First-principles data

We ran GGA-PBEsol on TiAuZnAl [#47] (lattice fixed to that of TiAuZnGa) and found that its lowest zone-center optical phonon frequency (negative if imaginary) is 94.65 cm^-1.

When indium monosulfide [#58] ((001) biaxial strain, ε = -0.5%) is calculated with GGA-PBEsol (remark: without LO-TO splitting), the highest phonon wavenumber at q = 0 (without LO–TO splitting) is 321 cm^-1. Experiment gives unstrained InS (Pnnm) a highest zone-centre phonon of 317.6 cm⁻¹ (single crystal, 300 K, Raman scattering).

When Sr2AuO2Cl [#166] is calculated with r²SCAN (remark: doubtful), the mh* (harmonic average over directions) is 6.245 m0.

We ran GGA-PBEsol on Mg3ZnO4 [#215] and found that its formation enthalpy is -2.38 eV/atom.

We ran r²SCAN on Ag2HfAs2 [#164] and found that its V/N is 20.0 Å³ per atom.

When AsSeCl [#156] is calculated with HLE16, the mean electronic dielectric constant ε∞ is 8.469 and the polarization-averaged long-wavelength refractive index is 2.910.

We ran HSE on MgCd2Se3 [Cmc21] (+2% biaxial strain in the (001) plane, other dimensions held) and found that its calculated energy gap is 2.07 eV.

When Sr2AuP [#225] is calculated with LDA, the formation enthalpy is -0.94 eV/atom.

We ran HSE on TaPO5 [#129] (lattice fixed to that of TaSbO5) and found that its calculated direct gap Eg,dir is 4.416 eV.

When Al4GaN5 [#71] (-3.6% (001) biaxial strain, out-of-plane dimension fixed) is calculated with HSE06+BSE, the real part of the complex refractive index at 589 nm with excitonic effects is 2.286.

When Ta4CN [#164] is calculated with GGA-PBEsol, the lowest zone-center optical phonon frequency (negative if imaginary) is 70.77 cm^-1, the phonon resistivity ρph perpendicular to c at T = 300 K is 18.50 μΩ·cm, the phonon-limited electrical resistivity ρc at 300 K is 13.61 μΩ·cm, the λ is 0.437 and the electron mean free path λ (300 K) is 7.438 nm.

When CuIn2PSe2 [#119] (under 8 GPa) is calculated with WC, the lowest zone-center optical phonon frequency (negative if imaginary) is 10.75 cm^-1.